Relaxed structures from a DFT study of B on Si's site in ZrSiO4 (I41/amd)

They can include metastable forms and reference structures, such as a clean host or a free molecule. Learned potentials proposed many of the starting structures, and made any amorphous part.

A periodic cell (BO168Si41Zr42, charge -1), relaxed in r2SCAN with forces of up to 0.10 eV/Å left:
252
Lattice="-13.2452 0 5.988 -6.6226 -13.2452 0 3.3113 3.3113 14.9701" pbc="T T T"
O -4.529 -8.291 0.333
Si -3.313 -4.967 0.751
O -6.62 -12.739 1.268
O -6.62 -10.442 1.273
O -9.94 -12.813 1.811
O -3.309 -6.187 1.823
O -3.315 -3.747 1.822
B -6.62 -11.584 2.245
Si -6.624 -4.99 2.242
Zr -3.313 -1.654 2.244
O -7.846 -8.27 2.68
O -5.398 -8.27 2.681
O -5.407 -1.664 2.666
O -1.226 -1.662 2.678
O -7.77 -11.588 3.221
O -5.472 -11.588 3.221
O -11.998 -11.589 3.313
O -7.844 -4.972 3.317
O -5.404 -4.974 3.319
Zr -9.842 -11.589 3.701
Si -6.622 -8.272 3.746
Zr -9.935 -4.965 3.744
Zr -3.312 -4.968 3.744
Si -6.626 -1.659 3.739
O -9.922 -9.495 4.158
O -9.94 -7.055 4.168
O -3.305 -7.057 4.17
O -9.941 -2.875 4.171
O -3.317 -2.878 4.168
O -3.302 -0.438 4.158
O -13.241 -9.486 4.815
O -6.622 -9.48 4.82
O -6.623 -7.05 4.817
O -13.246 -7.043 4.816
O -6.625 -2.877 4.814
O -0.002 -0.452 4.819
O -6.621 -0.439 4.811
Zr -6.623 -11.589 5.107
Zr -13.217 -11.584 5.226
Si -9.932 -8.28 5.235
Zr -6.622 -4.969 5.243
Zr -13.246 -4.933 5.249
Si -9.938 -1.654 5.243
Si -3.311 -1.653 5.235
O -8.696 -11.591 5.628
O -17.751 -11.589 5.66
O -15.318 -11.589 5.66
O -11.137 -11.59 5.653
O -11.152 -4.963 5.666
O -8.714 -4.966 5.666
O -4.53 -4.969 5.668
O -2.092 -4.97 5.669
O -15.335 -8.27 6.312
O -11.152 -8.281 6.308
O -8.715 -8.273 6.311
O -4.528 -8.274 6.314
O -8.714 -1.662 6.311
O -4.531 -1.653 6.308
O -2.095 -1.661 6.311
O -11.154 -1.643 6.32
Si -16.539 -11.589 6.731
Si -9.914 -11.592 6.714
Zr -13.244 -8.267 6.734
Zr -6.621 -8.292 6.736
Si -9.933 -4.966 6.738
Si -3.311 -4.97 6.742
Zr -6.623 -1.651 6.734
Zr -13.248 -1.561 6.777
O -13.244 -10.363 7.158
O -6.625 -10.362 7.153
O -13.244 -6.169 7.162
O -6.621 -6.187 7.166
O -13.246 -3.719 7.165
O -6.619 -3.746 7.165
O -6.622 0.439 7.156
O -0.001 0.428 7.153
O -16.542 -10.365 7.799
O -9.917 -10.374 7.794
O -9.935 -6.187 7.81
O -3.31 -6.19 7.816
O -9.931 -3.748 7.811
O -3.312 -3.75 7.813
O -9.92 0.433 7.799
O -3.296 0.436 7.795
Si -13.263 -11.585 8.23
Si -6.628 -11.59 8.209
Zr -16.556 -8.28 8.235
Zr -9.931 -8.283 8.229
Zr -3.312 -8.282 8.242
Si -6.62 -4.967 8.236
Si -13.245 -4.942 8.23
Zr -9.937 -1.653 8.233
Zr -3.31 -1.658 8.231
O -14.462 -8.27 8.657
O -12.023 -8.272 8.656
O -7.843 -8.275 8.66
O -5.402 -8.275 8.662
O -12.022 -1.662 8.668
O -7.842 -1.657 8.657
O -5.402 -1.656 8.657
O -1.223 -1.661 8.662
O -14.485 -11.588 9.3
O -12.035 -11.588 9.299
O -14.465 -4.958 9.307
O -12.025 -4.958 9.307
O -7.841 -4.967 9.309
O -5.401 -4.967 9.313
O -1.221 1.654 9.298
O 1.209 1.656 9.302
Zr -16.647 -11.588 9.687
Si -13.242 -8.273 9.729
Si -6.623 -8.277 9.732
Zr -9.934 -4.969 9.731
Zr -3.311 -4.979 9.743
Si -13.247 -1.659 9.732
Si -6.622 -1.658 9.729
Si -0.002 -1.657 9.732
Zr -3.315 1.652 9.722
O -16.565 -9.495 10.148
O -9.937 -9.502 10.149
O -9.946 -0.437 10.147
O -9.933 -7.062 10.156
O -3.307 -7.066 10.167
O -9.93 -2.877 10.156
O -3.313 -2.885 10.161
O -3.316 -0.443 10.152
O -13.244 -9.494 10.799
O -6.626 -9.498 10.801
O -13.242 -7.055 10.803
O -6.624 -7.058 10.804
O -13.246 -2.881 10.804
O -6.621 -2.877 10.803
O -6.623 -0.439 10.802
O -0.004 -0.437 10.804
Zr -13.274 -11.589 11.214
Si -16.556 -8.281 11.227
Si -9.932 -8.284 11.226
Zr -13.246 -4.963 11.23
Zr -6.62 -4.97 11.233
Si -9.936 -1.653 11.223
Si -3.313 -1.661 11.229
Zr -0.006 1.657 11.222
Si -3.305 -8.281 11.256
O -17.794 -11.587 11.615
O -15.354 -11.587 11.644
O -4.543 1.648 11.646
O -2.101 1.648 11.647
O -11.153 -4.968 11.654
O -8.714 -4.966 11.655
O -4.528 -4.992 11.67
O -2.093 -4.99 11.67
O 2.087 1.677 11.662
O -15.335 -8.283 12.299
O -11.153 -8.282 12.297
O -8.713 -8.284 12.298
O -4.534 -8.281 12.31
O -11.153 -1.66 12.3
O -8.716 -1.652 12.296
O -4.534 -1.664 12.301
O -2.093 -1.661 12.301
Si -16.58 -11.588 12.704
Zr -13.245 -8.279 12.724
Zr -6.605 -8.281 12.727
Si -9.934 -4.967 12.727
Zr -6.624 -1.654 12.724
Zr -0.002 -1.654 12.727
Zr -13.247 -1.64 12.723
Si -3.324 1.643 12.72
Si -3.31 -4.992 12.75
O -13.256 -10.37 13.147
O -6.633 -10.372 13.148
O -6.636 0.435 13.147
O -13.247 -6.187 13.154
O -6.628 -6.185 13.152
O -13.247 -3.746 13.153
O -6.619 -3.747 13.154
O -0.001 0.435 13.151
O -16.58 -10.371 13.786
O -9.942 -10.381 13.794
O -9.935 -6.187 13.798
O -3.309 -6.206 13.838
O -3.312 -3.764 13.807
O -9.934 -3.746 13.799
O -9.958 0.44 13.783
O -3.319 0.424 13.796
Zr -9.93 -8.285 14.219
Si -13.247 -4.965 14.224
Si -6.62 -4.968 14.227
Zr -3.313 -1.686 14.231
Zr -9.939 -1.649 14.22
Si -6.635 1.655 14.219
Si -0.002 1.657 14.223
Zr -3.304 -8.281 14.355
O -14.463 -8.28 14.648
O -12.024 -8.28 14.644
O -7.847 -8.28 14.645
O -5.416 -8.278 14.642
O -7.848 -1.652 14.647
O -5.409 -1.656 14.646
O -1.221 -1.659 14.648
O -12.027 -1.657 14.65
O -14.466 -4.967 15.301
O -12.027 -4.966 15.296
O -7.845 -4.961 15.294
O -5.405 -4.977 15.303
O -1.226 1.649 15.292
O -7.855 1.656 15.293
O -5.413 1.652 15.291
O 1.213 1.668 15.301
Si -13.241 -8.279 15.72
Si -6.625 -8.278 15.716
Zr -9.935 -4.967 15.721
Si -6.628 -1.654 15.719
Zr -3.318 1.644 15.714
Zr -9.949 1.666 15.718
Zr -3.311 -5.059 15.762
O -16.553 -9.494 16.149
O -9.927 -9.502 16.14
O -9.926 -7.06 16.142
O -9.935 -2.868 16.145
O -3.312 -2.902 16.147
O -3.314 -0.453 16.142
O -9.936 -0.426 16.143
O -13.237 -9.5 16.789
O -13.236 -7.058 16.79
O -6.629 -7.054 16.781
O -13.247 -2.877 16.794
O -6.628 -2.873 16.792
O -6.628 -0.433 16.791
Si -9.911 -8.281 17.218
Zr -13.247 -4.97 17.222
Zr -6.622 -4.968 17.216
Si -9.936 -1.647 17.217
Zr -6.633 1.659 17.218
O -11.153 -4.959 17.642
O -8.715 -4.957 17.64
O -4.535 1.649 17.637
O -8.721 1.677 17.653
O -15.322 -8.281 18.299
O -11.137 -8.278 18.285
O -11.156 -1.645 18.288
O -8.716 -1.643 18.289
Zr -13.245 -8.279 18.716
Si -9.933 -4.953 18.716
Si -9.94 1.679 18.731
O -13.236 -6.184 19.139
O -13.252 -3.747 19.143
O -6.617 2.873 19.137
O -9.939 0.454 19.791
O -9.937 2.893 19.82
Si -13.247 -4.968 20.215
O -12.028 -1.652 20.636

A periodic cell (BO168Si41Zr42, charge +1), relaxed in r2SCAN with forces of up to 0.11 eV/Å left:
252
Lattice="-13.2452 0 5.988 -6.6226 -13.2452 0 3.3113 3.3113 14.9701" pbc="T T T"
O -4.545 -8.281 0.322
Si -3.312 -4.967 0.749
O -6.623 -12.354 1.278
O -6.619 -10.817 1.305
O -9.892 -12.806 1.817
O -3.327 -6.19 1.819
O -3.296 -3.745 1.82
Zr -3.322 -1.65 2.247
Si -6.622 -4.928 2.254
B -6.623 -11.574 2.617
O -7.821 -8.335 2.636
O -5.425 -8.336 2.636
O -1.198 -1.601 2.636
O -5.403 -1.651 2.674
O -12.001 -11.589 3.317
O -7.843 -4.955 3.315
O -5.4 -4.951 3.314
O -7.774 -11.588 3.378
O -5.472 -11.59 3.379
Zr -9.896 -11.589 3.74
Si -6.623 -8.304 3.745
Zr -9.934 -4.968 3.745
Zr -3.311 -4.966 3.744
Si -6.625 -1.656 3.746
O -9.92 -9.498 4.164
O -9.92 -7.065 4.161
O -3.328 -7.063 4.159
O -9.937 -2.876 4.172
O -3.295 -2.869 4.16
O -3.298 -0.435 4.164
O -13.249 -9.51 4.818
O -6.623 -9.493 4.842
O -13.25 -7.076 4.812
O -6.623 -7.057 4.784
O -6.627 -2.879 4.815
O -6.626 -0.44 4.82
O -0.002 -0.441 4.842
Zr -13.241 -11.599 5.246
Si -9.93 -8.28 5.241
Zr -13.247 -5.011 5.223
Zr -6.623 -4.967 5.243
Si -9.937 -1.655 5.242
Si -3.307 -1.653 5.241
Zr -6.624 -11.591 5.284
O -17.793 -11.586 5.634
O -15.352 -11.592 5.668
O -11.157 -11.59 5.663
O -8.722 -11.588 5.678
O -11.16 -4.973 5.666
O -8.718 -4.969 5.663
O -4.53 -4.962 5.661
O -2.093 -4.964 5.66
O -15.347 -8.285 6.32
O -11.155 -8.281 6.307
O -8.713 -8.276 6.317
O -4.533 -8.277 6.312
O -11.168 -1.653 6.309
O -8.724 -1.653 6.321
O -4.531 -1.657 6.307
O -2.091 -1.657 6.317
Si -16.587 -11.59 6.729
Si -9.946 -11.589 6.743
Zr -13.244 -8.301 6.738
Zr -6.624 -8.279 6.742
Si -9.937 -4.968 6.737
Si -3.311 -4.963 6.736
Zr -13.244 -1.784 6.747
Zr -6.622 -1.659 6.738
O -13.255 -10.379 7.164
O -6.621 -10.367 7.187
O -13.248 -6.204 7.154
O -6.618 -6.187 7.156
O -13.245 -3.776 7.165
O -6.622 -3.75 7.162
O -6.632 0.43 7.165
O 0.001 0.433 7.187
O -16.596 -10.373 7.805
O -9.944 -10.369 7.817
O -9.934 -6.185 7.811
O -3.311 -6.183 7.807
O -9.948 -3.743 7.805
O -3.312 -3.746 7.813
O -9.974 0.438 7.805
O -3.322 0.437 7.815
Si -13.265 -11.598 8.24
Zr -16.546 -8.284 8.234
Zr -9.934 -8.277 8.237
Zr -3.309 -8.278 8.219
Si -13.245 -5.007 8.243
Si -6.62 -4.97 8.235
Zr -9.923 -1.651 8.235
Zr -3.312 -1.654 8.235
Si -0.001 1.655 8.256
O -12.047 -1.601 8.624
O -14.467 -8.285 8.661
O -12.028 -8.281 8.656
O -7.841 -8.274 8.662
O -5.4 -8.274 8.661
O -7.844 -1.657 8.663
O -5.404 -1.66 8.657
O -1.221 -1.659 8.665
O -14.492 -11.593 9.304
O -12.044 -11.593 9.312
O -14.468 -4.983 9.301
O -12.025 -4.98 9.304
O -7.841 -4.968 9.305
O -5.402 -4.971 9.313
O -1.224 1.655 9.322
O 1.221 1.655 9.328
Zr -16.595 -11.591 9.727
Zr -9.945 -11.586 9.733
Si -13.244 -8.281 9.734
Si -6.621 -8.277 9.733
Zr -9.93 -4.968 9.73
Zr -3.312 -4.964 9.734
Si -6.621 -1.657 9.734
Si 0 -1.656 9.737
Si -13.245 -1.631 9.733
O -3.307 -7.053 10.139
O -9.95 -2.87 10.149
O -16.569 -9.499 10.15
O -9.935 -9.494 10.158
O -9.934 -7.056 10.157
O -3.314 -2.88 10.167
O -9.948 -0.436 10.152
O -3.315 -0.435 10.154
O -13.246 -9.497 10.808
O -6.621 -9.495 10.809
O -13.245 -7.057 10.802
O -6.621 -7.058 10.808
O -13.246 -2.877 10.773
O -6.617 -2.877 10.807
O -6.624 -0.438 10.806
O 0.005 -0.437 10.812
Zr -13.258 -11.589 11.229
Si -16.561 -8.28 11.225
Si -9.937 -8.275 11.23
Si -3.307 -8.277 11.191
Zr -13.244 -4.968 11.23
Zr -6.623 -4.967 11.233
Si -9.94 -1.654 11.229
Si -3.314 -1.652 11.227
Zr -0.005 1.658 11.238
O -15.34 -11.593 11.65
O -17.773 -11.594 11.665
O -11.153 -4.962 11.652
O -8.713 -4.962 11.652
O -4.529 -4.991 11.679
O -2.092 -4.99 11.68
O -4.536 1.665 11.653
O -2.093 1.666 11.656
O 2.093 1.679 11.684
O -15.339 -8.277 12.294
O -11.153 -8.273 12.305
O -8.716 -8.274 12.305
O -4.516 -8.278 12.281
O -11.156 -1.657 12.305
O -8.717 -1.656 12.297
O -4.53 -1.646 12.305
O -2.095 -1.645 12.303
Zr -13.243 -8.278 12.727
Zr -6.636 -8.276 12.722
Si -9.933 -4.963 12.724
Si -3.311 -4.971 12.749
Zr -13.246 -1.656 12.73
Zr -6.627 -1.652 12.726
Zr -0.001 -1.656 12.728
Si -9.927 1.652 12.73
Si -3.316 1.675 12.722
O -13.25 -3.747 13.145
O -13.253 -10.368 13.155
O -6.621 -10.366 13.156
O -13.25 -6.184 13.15
O -6.622 -6.187 13.153
O -6.618 -3.745 13.153
O -6.628 0.436 13.155
O 0.001 0.436 13.157
O -16.552 -10.373 13.802
O -9.933 -10.358 13.801
O -9.929 -6.182 13.799
O -9.93 -3.745 13.799
O -3.31 -3.731 13.806
O -9.928 0.435 13.808
O -3.312 0.455 13.796
O -3.311 -6.167 13.879
Zr -3.308 -8.278 14.119
Zr -9.927 -8.269 14.228
Si -13.249 -4.965 14.223
Si -6.618 -4.966 14.223
Zr -9.933 -1.655 14.223
Zr -3.312 -1.612 14.203
Si -6.626 1.657 14.226
Si 0.004 1.658 14.226
O -14.463 -8.276 14.646
O -12.019 -8.275 14.649
O -5.381 -8.273 14.617
O -7.84 -1.658 14.648
O -1.224 -1.651 14.649
O -7.821 -8.276 14.652
O -12.025 -1.659 14.654
O -5.396 -1.651 14.651
O -14.466 -4.963 15.302
O -12.027 -4.963 15.294
O -7.831 -4.969 15.303
O -5.387 -4.968 15.291
O -7.841 1.654 15.309
O -5.404 1.658 15.297
O -1.211 1.663 15.303
O 1.235 1.657 15.293
Si -13.241 -8.277 15.718
Si -6.587 -8.277 15.712
Zr -9.935 -4.967 15.714
Zr -3.311 -4.84 15.726
Si -6.62 -1.655 15.72
Zr -9.933 1.654 15.728
Zr -3.313 1.676 15.719
O -16.553 -9.502 16.129
O -9.923 -9.491 16.147
O -9.923 -7.055 16.146
O -9.931 -2.877 16.143
O -3.31 -2.848 16.147
O -3.309 -0.419 16.138
O -9.933 -0.432 16.157
O -13.241 -9.495 16.795
O -13.242 -7.06 16.794
O -6.581 -7.06 16.788
O -13.251 -2.875 16.8
O -6.607 -2.879 16.79
O -6.629 -0.439 16.797
Si -9.911 -8.273 17.221
Zr -13.245 -4.968 17.22
Zr -6.633 -4.972 17.216
Si -9.933 -1.66 17.216
Zr -6.621 1.656 17.221
O -11.154 -4.975 17.638
O -8.714 -4.977 17.642
O -4.53 1.659 17.641
O -8.714 1.679 17.671
O -15.343 -8.279 18.269
O -11.136 -8.278 18.292
O -11.151 -1.667 18.292
O -8.715 -1.67 18.291
Zr -13.221 -8.278 18.709
Si -9.937 -4.985 18.71
Si -9.934 1.661 18.74
O -13.245 -6.189 19.14
O -13.247 -3.747 19.144
O -6.622 2.877 19.141
O -9.933 0.419 19.795
O -9.933 2.856 19.87
Si -13.249 -4.969 20.211
O -12.023 -1.659 20.637

A periodic cell (BO168Si41Zr42, atomic moments summing to 0.8 μB), relaxed in r2SCAN:
252
Lattice="-13.2452 0 5.988 -6.6226 -13.2452 0 3.3113 3.3113 14.9701" pbc="T T T"
O -4.534 -8.292 0.334
Si -3.312 -4.967 0.749
O -6.621 -12.731 1.293
O -6.621 -10.447 1.294
O -9.947 -12.809 1.819
O -3.31 -6.186 1.822
O -3.313 -3.748 1.821
B -6.62 -11.586 2.244
Si -6.623 -4.979 2.245
Zr -3.318 -1.658 2.244
O -7.844 -8.265 2.672
O -5.402 -8.266 2.672
O -5.408 -1.661 2.668
O -1.222 -1.666 2.67
O -7.764 -11.588 3.198
O -5.478 -11.588 3.199
O -12.013 -11.589 3.315
O -7.843 -4.972 3.318
O -5.403 -4.973 3.319
Zr -9.905 -11.589 3.707
Si -6.623 -8.276 3.74
Zr -9.934 -4.965 3.744
Zr -3.311 -4.967 3.745
Si -6.627 -1.659 3.741
O -9.92 -9.499 4.157
O -9.939 -7.059 4.165
O -3.306 -7.061 4.168
O -9.94 -2.873 4.172
O -3.316 -2.874 4.166
O -3.299 -0.434 4.157
O -13.245 -9.491 4.815
O -6.623 -9.5 4.8
O -6.623 -7.061 4.817
O -13.248 -7.05 4.816
O -6.626 -2.878 4.816
O -6.623 -0.438 4.813
O -0.001 -0.433 4.8
Zr -13.233 -11.587 5.234
Zr -6.621 -11.589 5.158
Si -9.932 -8.282 5.235
Zr -13.246 -4.95 5.242
Zr -6.622 -4.97 5.243
Si -9.938 -1.653 5.244
Si -3.309 -1.652 5.235
O -11.141 -11.59 5.648
O -8.704 -11.591 5.619
O -17.773 -11.59 5.68
O -15.332 -11.589 5.662
O -11.153 -4.965 5.664
O -8.714 -4.969 5.664
O -4.53 -4.97 5.666
O -2.092 -4.969 5.667
O -15.339 -8.272 6.314
O -11.152 -8.282 6.307
O -8.712 -8.279 6.307
O -4.532 -8.279 6.31
O -8.716 -1.66 6.314
O -4.529 -1.652 6.307
O -2.09 -1.656 6.307
O -11.157 -1.642 6.321
Si -16.547 -11.589 6.738
Si -9.917 -11.592 6.714
Zr -13.245 -8.27 6.734
Zr -6.621 -8.286 6.735
Si -9.933 -4.969 6.737
Si -3.311 -4.97 6.741
Zr -6.622 -1.654 6.734
Zr -13.247 -1.624 6.769
O -6.622 -10.368 7.148
O 0.002 0.434 7.148
O -13.244 -10.366 7.157
O -13.245 -6.174 7.161
O -6.62 -6.188 7.166
O -13.246 -3.731 7.162
O -6.619 -3.748 7.164
O -6.621 0.438 7.156
O -16.54 -10.368 7.808
O -9.915 -10.373 7.791
O -9.933 -6.189 7.809
O -3.312 -6.19 7.815
O -9.932 -3.75 7.809
O -3.311 -3.75 7.812
O -9.917 0.435 7.808
O -3.294 0.435 7.791
Si -13.252 -11.587 8.23
Si -6.624 -11.59 8.217
Zr -16.552 -8.276 8.235
Zr -9.932 -8.281 8.228
Zr -3.312 -8.279 8.239
Si -13.245 -4.953 8.234
Si -6.62 -4.968 8.238
Zr -9.931 -1.659 8.234
Zr -3.31 -1.66 8.229
O -14.462 -8.273 8.659
O -12.023 -8.275 8.655
O -7.842 -8.279 8.657
O -5.403 -8.279 8.659
O -12.025 -1.667 8.659
O -7.839 -1.656 8.659
O -5.4 -1.655 8.655
O -1.22 -1.656 8.659
O -14.473 -11.589 9.303
O -12.03 -11.589 9.3
O -14.465 -4.96 9.308
O -12.025 -4.96 9.307
O -7.84 -4.968 9.309
O -5.401 -4.968 9.315
O -1.221 1.655 9.297
O 1.215 1.657 9.302
Zr -16.583 -11.589 9.697
Si -13.241 -8.275 9.73
Si -6.623 -8.278 9.731
Zr -9.933 -4.97 9.732
Zr -3.312 -4.974 9.742
Si -13.246 -1.657 9.727
Si -6.619 -1.657 9.73
Si -0.001 -1.656 9.732
Zr -3.313 1.652 9.721
O -16.568 -9.5 10.148
O -9.935 -9.502 10.147
O -9.947 -0.433 10.146
O -3.313 -0.441 10.149
O -9.933 -7.062 10.154
O -3.31 -7.063 10.166
O -9.93 -2.873 10.154
O -3.312 -2.882 10.159
O -13.244 -9.495 10.801
O -6.623 -9.498 10.803
O -13.242 -7.056 10.804
O -6.621 -7.06 10.805
O -13.245 -2.871 10.805
O -6.619 -2.876 10.804
O -6.621 -0.437 10.802
O -0.001 -0.436 10.805
Zr -13.256 -11.589 11.223
Si -16.557 -8.282 11.227
Si -9.933 -8.284 11.224
Si -3.308 -8.281 11.247
Zr -13.245 -4.963 11.23
Zr -6.622 -4.969 11.233
Si -9.936 -1.651 11.223
Si -3.312 -1.659 11.227
Zr -0.005 1.656 11.224
O -17.785 -11.586 11.609
O -15.349 -11.586 11.639
O -4.536 1.651 11.648
O -2.095 1.651 11.646
O -11.152 -4.966 11.653
O -8.713 -4.966 11.654
O -4.53 -4.989 11.671
O -2.093 -4.988 11.671
O 2.087 1.677 11.664
O -15.337 -8.283 12.298
O -11.153 -8.283 12.298
O -8.713 -8.283 12.296
O -4.531 -8.282 12.315
O -11.155 -1.654 12.296
O -8.716 -1.65 12.295
O -4.532 -1.662 12.301
O -2.093 -1.659 12.3
Si -16.573 -11.586 12.705
Zr -13.245 -8.278 12.724
Zr -6.614 -8.28 12.726
Si -9.934 -4.965 12.726
Si -3.312 -4.986 12.748
Zr -6.623 -1.654 12.724
Zr -0.001 -1.654 12.727
Zr -13.246 -1.647 12.723
Si -3.316 1.648 12.72
O -13.254 -10.37 13.148
O -6.633 0.437 13.147
O -6.626 -10.369 13.151
O -13.248 -6.185 13.152
O -6.622 -6.188 13.155
O -13.248 -3.745 13.154
O -6.619 -3.748 13.154
O 0.001 0.437 13.152
O -16.578 -10.368 13.785
O -9.937 -10.377 13.794
O -9.934 -6.185 13.798
O -3.31 -6.198 13.843
O -3.312 -3.761 13.812
O -9.935 -3.744 13.798
O -9.955 0.44 13.782
O -3.314 0.429 13.795
Zr -9.931 -8.281 14.219
Si -13.249 -4.965 14.226
Si -6.62 -4.968 14.226
Zr -9.937 -1.65 14.218
Zr -3.313 -1.67 14.224
Si -6.632 1.656 14.221
Si 0 1.658 14.223
Zr -3.308 -8.279 14.303
O -14.465 -8.28 14.647
O -12.025 -8.279 14.645
O -7.839 -8.278 14.643
O -12.027 -1.653 14.647
O -5.407 -1.654 14.646
O -1.22 -1.658 14.647
O -7.846 -1.649 14.644
O -5.4 -8.278 14.661
O -14.467 -4.967 15.302
O -12.028 -4.966 15.297
O -7.842 -4.961 15.296
O -5.402 -4.979 15.304
O -7.853 1.657 15.295
O -5.412 1.654 15.294
O -1.221 1.651 15.294
O 1.218 1.67 15.301
Si -13.244 -8.278 15.719
Si -6.625 -8.277 15.72
Zr -9.937 -4.965 15.72
Si -6.627 -1.651 15.718
Zr -3.317 1.649 15.714
Zr -9.943 1.663 15.718
Zr -3.312 -4.998 15.755
O -16.556 -9.497 16.149
O -9.93 -9.5 16.14
O -9.929 -7.059 16.141
O -9.935 -2.868 16.143
O -3.312 -2.89 16.145
O -9.936 -0.426 16.142
O -3.313 -0.448 16.141
O -13.244 -9.497 16.792
O -13.243 -7.059 16.792
O -6.635 -7.056 16.789
O -13.247 -2.875 16.794
O -6.626 -2.871 16.79
O -6.628 -0.433 16.793
Si -9.924 -8.28 17.214
Zr -13.247 -4.968 17.222
Zr -6.628 -4.962 17.215
Si -9.935 -1.647 17.215
Zr -6.629 1.659 17.219
O -11.156 -4.962 17.641
O -8.718 -4.96 17.641
O -4.536 1.651 17.638
O -8.719 1.677 17.655
O -15.331 -8.282 18.304
O -11.144 -8.278 18.287
O -11.155 -1.645 18.288
O -8.716 -1.644 18.289
Zr -13.245 -8.278 18.716
Si -9.937 -4.958 18.715
Si -9.939 1.674 18.73
O -13.245 -6.188 19.142
O -13.252 -3.748 19.143
O -6.623 2.877 19.142
O -9.938 0.451 19.798
O -9.937 2.886 19.827
Si -13.25 -4.969 20.215
O -12.027 -1.652 20.634
